Simulation summary

rock-salt SnSe, -1.2% uniaxial strain along [110]
functional: HSE12s
volume: 26.8 A^3/atom
expt.: unstrained SnSe (Fm-3m): volume = 27.27 Å³/atom (diffraction)

HfIn2 (space group P4/mmm)
functional: GGA-PBEsol
remark: doubtful: two programs disagree under PBEsol
ρ(300 K): 16.4 uOhm cm

HfW$_{2}$C$_{3}$ (space group #164)
functional: GGA-PBEsol
theoretical VBM–CBM gap: 0.00 eV

BeHg$_{3}$Se$_{2}$Te$_{2}$ (space group #25)
functional: r²SCAN
volume: 28.9 A^3/atom